Calculated properties

Mn$_{2}$PF (space group R$\bar{3}$m) by DFT-PBE => mean atomic volume 14.9 Å3/atom
InGa$_{4}$P$_{3}$As$_{2}$ (space group R3m) by PET-OMat-S (machine-learned potential) => mean atomic volume 23.1 Å3/atom
Li$_{5}$NbO$_{5}$ (space group C2/m) by SevenNet-0 (machine-learned potential) => mean atomic volume 10.1 Å3/atom
L11 NiCu (space group R$\bar{3}$m) by DFT-PBEsol => mean atomic volume 10.8 Å3/atom
Nd$_{2}$Fe$_{12}$As$_{4}$P$_{3}$ (space group P$\bar{6}$) by DFT-PBE => mean atomic volume 13.3 Å3/atom
Co$_{4}$GeSi$_{3}$ (space group R3), +1% strain applied along the [1$\bar{1}$00] axis by DFT-PBE => mean atomic volume 11.4 Å3/atom
CdZn$_{3}$SSe$_{3}$ (space group R3m) by DFT (LDA) => mean atomic volume 22.2 Å3/atom
AuZn$_{3}$ (space group Pm$\bar{3}$m) by DFT-PBE => mean atomic volume 15.5 Å3/atom [measured: AuZn3 (Pm-3n): volume 15.43 Å³/atom (diffraction)]
Ba2TiMoO6 (space group P4/mmm, #123) by CHGNet 0.3.0 (machine-learned potential) => mean atomic volume 13.8 Å3/atom
TiCoGe (space group P-62m), -1.5% biaxial strain in the (0001) plane by DFT-PBE => mean atomic volume 13.6 Å3/atom
MgZnO$_{2}$ (space group R$\bar{3}$m), -0.75% strain applied along the [0001] axis by PBE+U+D3(BJ)-ATM => mean atomic volume 9.6 Å3/atom
CsTiTeSe (space group Pmm2) by DFT (LDA) => mean atomic volume 37.5 Å3/atom
Al$_{4}$PAs$_{2}$Sb (space group Cm) by DFT (r2SCAN) => mean atomic volume 23.8 Å3/atom
ZnCdO$_{2}$ (space group P4/mmm) by DFT-PBEsol => mean atomic volume 11.5 Å3/atom
Pd$_{3}$Ru$_{3}$GeSi$_{2}$ (space group P$\bar{6}$) by MACE-MPA-0 (machine-learned potential) => mean atomic volume 14.2 Å3/atom
GeO$_{2}$ (space group Pnma) by PET-OMAD-S (machine-learned potential) => mean atomic volume 12.2 Å3/atom [measured: GeO2 (P42/mnm): volume 9.22 Å³/atom (diffraction)]
Na3As-type Li$_{3}$P by DFT-PBE => mean atomic volume 14.6 Å3/atom [measured: volume 14.63 Å³/atom (167 K, diffraction)]
SnMgO$_{2}$ (space group P4mm) by PET-OMAD-S+D3(BJ) (machine-learned potential) => mean atomic volume 15.8 Å3/atom
Ge$_{3}$Si (space group P3m1) by GFN1-xTB (tight binding) => mean atomic volume 23.7 Å3/atom
InGaAlP$_{3}$ (space group P3m1), (0001) biaxial strain, ε = +1% by PET-OMat-S (machine-learned potential) => mean atomic volume 23.0 Å3/atom
2H-SiC (space group P63mc), +1% biaxial strain in the (0001) plane by Tersoff (force field) => mean atomic volume 10.5 Å3/atom [measured: unstrained SiC (P63mc): volume 10.34 Å³/atom (diffraction)]
MgGeO$_{2}$ (space group Cm) by DFT (LDA) => mean atomic volume 11.5 Å3/atom
B20 CoSi (space group P213), +0.5% biaxial strain in the (001) plane by PET-OMat-S (machine-learned potential) => mean atomic volume 10.9 Å3/atom
SnGe$_{7}$ (space group P3m1), (0001) biaxial strain, ε = -1.5% by DFT-PBEsol => mean atomic volume 23.7 Å3/atom